First-principles data

| compound | symmetry | measured | theory | remark | static permittivity |
|---|---|---|---|---|---|
| SrAgF5 | C2/c, monoclinic | - | r²SCAN and HSE06 | - | 7.4 |
| BiZnF5 | C2/c | - | r²SCAN | has imaginary modes | 14.3 |
| Ga2Te5 | Cmc21, orthorhombic | - | r²SCAN and r²SCAN+rVV10 | - | 37.6 |
| Ag2CuMgF6 | P21/c, monoclinic | - | r²SCAN and HSE06 | - | 8.6 |
| Zr3Ni4Bi4 | I-42m, tetragonal | - | r²SCAN | - | 24.5 |
| GaS | R-3m, rhombohedral | GaS (P63/mmc): static permittivity = 8.63 (average over crystal directions) | r²SCAN and r²SCAN+rVV10 | - | 8.1 |
| Mg2V2O7 | C2/c, monoclinic | Mg2V2O7 (P-1): static permittivity = 10.5 (polycrystal, microwave dielectric measurement) | r²SCAN | - | 7.1 |
| Rh(SO4)F | P-1, triclinic | - | r²SCAN | - | 7.0 |
| BaZnF4 | Cmc21, orthorhombic | - | r²SCAN | - | 12.1 |
| Ca2NbVO6 | P21/c, monoclinic | - | r²SCAN+U and HSE06 | - | 26.7 |
| LaCO | C2/m, monoclinic | - | r²SCAN | - | 14.3 |
| BaLaAgO3 | P21/m, monoclinic | - | r²SCAN | - | 15.4 |
| SnN2Se2 | C2/m, monoclinic | - | r²SCAN and r²SCAN+rVV10 | - | 9.7 |
| CuSeO3·2H2O | P212121 | - | r²SCAN and HSE06 | - | 5.3 |
| Ca2NCl | R-3m | - | r²SCAN | - | 12.3 |
| Sr6Te3Se2S | C2/m, monoclinic | - | r²SCAN and r²SCAN+rVV10 | - | 10.5 |